Calculated properties

According to PET-OMat-S (machine-learned potential), ordered PtCd$_{0.5}$Zn$_{0.5}$ (P4/mmm) has a V/N of 16 Å³/atom. When it is measured, the volume is 15.22 Å³/atom (diffraction).

At the PBEsol level, the (001) surface of rock-salt ZrN (Fm-3m) (4.6 Å film) shows a N(E) within ~0.2 eV of E$_{F}$ of 0.472 states/eV per atom.

According to PBEsol, O$_{3}$PbS$_{3}$Sb$_{2}$ (Cm) has a calculated widest gap in the density of states around E$_{F}$ of 1.710 eV and a calculated energy of the lowest unoccupied state relative to the highest occupied state of 1.710 eV.

According to LDA, As$_{2}$In$_{4}$PSb (Pmm2) has an E$_{form}$ of -0.2 eV atom⁻¹.